Computed values

Crystal	Symmetry	Case	lab value	Method	Remark	Result
Hg3HfTe2F6	P-3m1	-	-	r2SCAN+rVV10	without LO-TO splitting	highest zone-center phonon 596 cm⁻¹
Cs2WO4 (cesium tungstate)	Fd-3m	-	-	DFT (r2SCAN)	-	volume 22.6 Å³ per atom
Pt2PbBi	P-6m2	-	-	anisotropic Eliashberg theory in r2SCAN	-	superconducting temperature by anisotropic Eliashberg theory in r2SCAN 0.7 K
BaPbS2	R-3m	-	-	r2SCAN+rVV10	-	calculated band gap 2.17 eV
BaAu2H	P-6m2	species: O2	-	DFT (r2SCAN)	-	energy given off on taking up O2 7.45 eV per molecule; mass that the first step takes up as O2 3.0 %
CsClF2	Pnma	-	-	hybrid DFT (HSE06)	-	static dielectric constant 7.7
Bi2ScO4Br	P4/mmm	-	-	DFT (r2SCAN)	-	calculated band gap 2.06 eV
LiTiCoSn	F-43m	-	-	r2SCAN+rVV10	-	formation energy -0.40 eV per atom
LiBa2Fe2N3	C2/c	-	-	DFT (r2SCAN)	-	formation energy -0.65 eV per atom
LiPt2Al4	R-3m	-	-	DFT (r2SCAN)	-	least plasma energy over polarisations 7.35 eV; share of sunlight that a flat surface absorbs 22 %; plasmonic quality −ε1/ε2 at 633 nm 3.76; reflectance at 633 nm 87 %; transmittance of daylight through a film 10 nm thick 68 %
K4S3Cl2	Cmc2_1	-	-	r2SCAN+rVV10	-	magnetic moment 0.00 μB per atom
TaTc3C	Pm-3m	-	-	isotropic Eliashberg theory in PBEsol	-	superconducting temperature by isotropic Eliashberg theory 2.1 K
Te	I4/mmm	-	Te (amorphous): formation enthalpy 2.7 kcal/mol, or 0.117 eV/atom (298 K)	r2SCAN+rVV10	-	formation energy 0.14 eV per atom
LiLaTe2	R-3m	-	-	r2SCAN+rVV10	-	volume 31.4 Å³ per atom
GeSiAsH	Pnma	-	-	r2SCAN+D4	-	magnetic moment 0.00 μB per atom
Hf2Si (dihafnium silicide)	I4/mcm	-	-	DFT (r2SCAN)	-	share of sunlight that a flat surface absorbs 47 %; plasmonic quality −ε1/ε2 at 800 nm 0.00; reflectance at 800 nm 55 %; transmittance of daylight through a film 10 nm thick 26 %
VO(OH)2 (vanadyl hydroxide)	Amm2	-	VO(OH)2 (duttonite, C2/c): density 3.24 g/cm³	r2SCAN+rVV10	-	density 3.37 g/cm³; energy above competing phases 10 meV/atom; cohesive energy 4.89 eV/atom
BiInSe2I	R3m	-	-	hybrid DFT (HSE06)	-	calculated band gap 1.43 eV
Hf(TeO3)2	P3	-	-	r2SCAN with spin-orbit coupling	-	band gap with spin-orbit coupling in r2SCAN 3.92 eV
Li3WO3N	Pc	-	-	DFT (r2SCAN)	-	calculated band gap 3.14 eV
ScHfRu2	Fm-3m	-	-	PBEsol with the coupling to phonons	-	Sommerfeld coefficient γ 4.48 mJ/(mol K²)
YbB2C2	Pbcn	-	-	hybrid DFT (HSE06)	-	calculated band gap 0.21 eV
DyBi2O4Br	P4/mmm	-	-	PBEsol+D3	-	largest acousto-optic figure of merit for longitudinal sound 26.7 10⁻¹⁵ s³/kg
Na4HgSb2	R-3m	-	-	r2SCAN+rVV10	-	lowest optical vibration at Γ 9 cm⁻¹; highest vibration at Γ, with the longitudinal shift 207 cm⁻¹
Sn3BrF5	P21/c	-	volume 19.13 Å³/atom (diffraction)	DFT (r2SCAN)	-	volume 19.6 Å³ per atom
K2S2 (potassium disulfide)	P-62m	-	-	r2SCAN+rVV10	-	calculated Kane energy of the transition across the least direct gap 0.13 eV
Mg3SnBr6Cl2	P-3m1	-	-	r2SCAN+rVV10 with independent particles and G0W0's gap, where absorption reaches 1 per μm	by direct transitions alone, 0.46 eV above the indirect gap	photon energy at which absorption reaches 1 per μm 5.17 eV
Cs2ZnInCl5	I4/mcm	-	-	hybrid DFT (HSE06)	-	calculated least direct gap 4.64 eV
Sc3P	Pnma	-	-	DFT-PBE	-	density 3.34 g/cm³; energy above competing phases -6 meV/atom; cohesive energy 4.78 eV/atom; states at Fermi level 0.83 per eV per atom
Ca2Pt2Sb	C2/c	-	-	DFT (r2SCAN)	-	least plasma energy over polarisations 1.91 eV; plasmonic quality −ε1/ε2 at 532 nm 0.00; ratio of the second-greatest to the greatest of the three principal plasma energies 0.61
antiperovskite Nd3InC	-	-	-	DFT (r2SCAN)	4f moments left out	magnetic moment 0.00 μB per atom
NbC	P63/mmc	-	-	r2SCAN, for the best-conducting or the mean polarisation	above a zero of ε1 at 0.68 eV that is too damped to count	energy of the lowest plasmon for the best-conducting or the mean polarisation 23.88 eV